Calculated properties

With r2SCAN, we obtain for Ti incorporated on the Pt sublattice (Ti_Pt) (site 2 of 2) in Pt3Fe [P4/mmm, no. 123] (sublattice concentration 1/24) a density of states within about 0.4 eV of the Fermi level of 0.664 states/eV per atom, a spin polarisation near the Fermi level of 2.70 %, a net spin moment of the cell of 0.835 μB and a largest spin moment on one atom of 3.521 μB.

With HSE06, we obtain for Hf incorporated on the Sc sublattice (Hf_Sc) in MoSc3O6 [R-3, no. 148] (sublattice concentration 1/12) a lattice constant a of 8.962 Å, a lattice constant c of 10.36 Å, a mean distance from the doped site to its 6 nearest neighbours of 2.129 Å and a change in volume per atom of 0.268 %.

With HSE06, we obtain for Re incorporated on the Y sublattice (Re_Y) in monoclinic NbYO4 (sublattice concentration 1/8) a computed widest gap near the Fermi level of 2.058 eV, a computed gap between filled and empty levels of 1.463 eV and a net spin moment of the cell of 2 μB. As measured, undoped NbYO4 (monoclinic fergusonite, C2/c) has a band gap of 4.55 eV (powder, UV-vis diffuse reflectance).

Calculations on Cl incorporated on the Te sublattice (Cl_Te) (3-fold site) in a sheet of As2Te3 (x_Cl = 16.7%) with optPBE-vdW (remark: doubtful) yield a net spin moment of the cell of 0.500 μB and a largest spin moment on one atom of 0.085 μB.

With PET-MAD-S 1.6 (machine-learned potential), we obtain for Sn3CuAu2(11-20) [P6322, no. 182] (11.1 Å thin film) a surface energy of 0.73 J/m2.

Calculations on a neutral Ga vacancy (site 5 of 8) in Ga8PAs4Sb3 [Cm] (32-atom cell, from the pure elements) with r2SCAN (remark: doubtful) yield a formation energy of 2.65 eV.

Calculations on TaSi3C4 [Amm2] with r²SCAN+SOC yield a density of states within about 0.4 eV of the Fermi level of 0.244 states/eV per atom.

Calculations on Al5Ag [P3m1, no. 156] with r²SCAN+SOC yield a density of states within about 0.4 eV of the Fermi level of 0.343 states/eV per atom.